DFT results

| Compound | Symmetry | Case | Functional | Remark | Longitudinal sound speed in the polycrystalline material [km s⁻¹] | Isotropic aggregate V_S [km s⁻¹] | Debye characteristic temperature from elastic data [K] | measured |
|---|---|---|---|---|---|---|---|---|
| Mn3InC | Pm-3m | - | MACE-MPA-0 (machine-learned potential) | - | 5.714 | 3.262 | 462.8 | - |
| L12 Pd3La | Pm-3m | - | GGA-PBEsol | - | 4.364 | 2.243 | 286.1 | - |
| ReCs2Cl6 | Fm-3m | - | MACE-MPA-0 (machine-learned potential) | - | 2.092 | 1.197 | 122.8 | - |
| Ru2LaCaO6 | Fm-3m | - | SevenNet-l3i5 (machine-learned potential) | - | 5.982 | 2.689 | 389.7 | - |
| PtAg3 | Pm-3m | lattice fixed to that of Ag3In | PET-OMat-S (machine-learned potential) | - | 2.770 | 1.352 | 169.5 | - |
| B2 ZnY | - | - | PET-OMAD-S (machine-learned potential) | - | 4.122 | 2.272 | 269.8 | Debye temperature = 307 K (from the elastic constants, on a single crystal) |
| bcc Fe | Im-3m | - | MEAM (force field) | - | 6.043 | 3.304 | 482.6 | longitudinal speed of sound = 5957 m/s (293 K), transverse speed of sound = 3230 m/s (from measured elastic properties), Debye temperature = 457 K (single crystal, calorimetric, heat capacity Debye fit) |
| AuCu3-type In3Sc | Pm-3m | - | PW91 | - | 3.478 | 1.738 | 202.9 | - |
| SrTaSbO6 | F-43m | - | SevenNet-0+D3(BJ) (machine-learned potential) | - | 7.087 | 4.008 | 554.0 | - |
| AlMo4Se8 | F-43m | - | PET-OMat-S (machine-learned potential) | - | 4.510 | 2.547 | 306.7 | - |
| rock-salt CaS | Fm-3m | - | PET-OMAD-S (machine-learned potential) | - | 6.554 | 3.870 | 453.2 | - |
| NaCl-type LaN | - | - | PET-OMAD-S (machine-learned potential) | - | 5.932 | 2.744 | 348.2 | Debye temperature = 300 K (B1, calorimetric, computed per mole of metal atoms only, low-temperature specific heat) |
| B1 InN | - | - | GGA-PBEsol | - | 6.099 | 3.495 | 498.2 | InN (P63mc): Debye temperature = 660 K (calorimetric, fit over narrow temperature range, heat capacity Debye fit) |
| B3P2N | Cmc21 | - | GGA-PBEsol | - | 11.97 | 7.652 | 1179 | - |
| Zn4SeS3 | P-43m | - | Stillinger-Weber (force field) | - | 5.292 | 2.697 | 327.2 | - |
| MoNb | Pm-3m | - | GGA-PBEsol | - | 6.031 | 3.039 | 400.4 | Nb0.5Mo0.5 (alloy, bcc, Im-3m): Debye temperature = 380 K (calorimetric) |
| NbN | Fm-3m | lattice fixed to that of HfN | PET-OMAD-S (machine-learned potential) | - | 6.868 | 3.742 | 552.6 | unstrained NbN (Fm-3m): Debye temperature = 363 K (calorimetric, heat capacity); unstrained NbN (hexagonal epsilon-NbN, P63/mmc): longitudinal speed of sound = 8.77 km/s (ceramic, 300 K, ultrasonic interferometry), transverse speed of sound = 4.91 km/s (ceramic, 300 K, ultrasonic interferometry) |
| ZnO | Fm-3m | on the lattice of NiO | SevenNet-l3i5 (machine-learned potential) | - | 6.965 | 3.323 | 526.9 | unstrained ZnO (P63mc): longitudinal speed of sound = 6340 m/s, transverse speed of sound = 2945 m/s (single crystal, thickness shear mode), Debye temperature = 415 K |
| L12 PtPd3 | Pm-3m | - | EAM (force field) | - | 4.684 | 2.031 | 279.3 | - |
| AlGa5As5Sb | P3m1 | - | GFN1-xTB (tight binding) | doubtful: the k-mesh, or the interpolation on it, may be too coarse | 4.139 | 2.021 | 232.8 | - |
| ST12 C | - | - | non-SCC DFTB (tight binding) | - | 16.80 | 11.36 | 2063 | C (diamond, Fd-3m): longitudinal speed of sound = 18200 m/s, or 18.2 km/s (natural diamond), transverse speed of sound = 12300 m/s, Debye temperature = 1840 K (approximate value) |
| InLa3B | Pm-3m | lattice fixed to that of La3InC | PET-OMat-S (machine-learned potential) | - | 3.541 | 1.775 | 193.4 | - |
| rock-salt ScSb | - | - | SevenNet-0 (machine-learned potential) | - | 3.631 | 1.562 | 177.7 | - |
| B20 CoSi | - | - | r2SCAN meta-GGA | - | 7.885 | 4.388 | 661.7 | Debye temperature = 625 K (single crystal, from elastic constants, from measured low-temperature elastic constants) |
| NaSb2 | Fd-3m | - | PET-OMAD-S (machine-learned potential) | - | 3.279 | 1.518 | 165.3 | - |
| K2AgInBr6 | Fm-3m | - | GGA-PBEsol | doubtful | 3.192 | 1.527 | 160.7 | - |
| BeTe2 | Pa-3 | - | PET-OMat-S+D3(BJ) (machine-learned potential) | - | 3.980 | 2.274 | 268.1 | - |
| MnSe | Fm-3m | 3 GPa | SevenNet-0 (machine-learned potential) | - | 4.760 | 2.684 | 331.9 | MnSe (cubic, Fm-3m) at ambient pressure: Debye temperature = 360 K |
| TiHf3O8 | P-43m | - | MACE-MPA-0+D3(BJ) (machine-learned potential) | - | 5.530 | 2.022 | 310.1 | - |
| Al3PAs2 | Imm2 | - | DFT-LDA | - | 6.423 | 3.654 | 434.8 | - |
| L12 Ir3Ta | - | - | PET-MAD-S 1.6 (machine-learned potential) | - | 5.106 | 3.142 | 419.8 | - |
| altaite (PbTe) | - | - | MACE-MPA-0 (machine-learned potential) | - | 2.891 | 1.610 | 162.6 | longitudinal speed of sound = 2900 m/s, or 2.9 km/s (NaCl type), transverse speed of sound = 1600 m/s (NaCl type), Debye temperature = 125 K (cubic, single crystal) |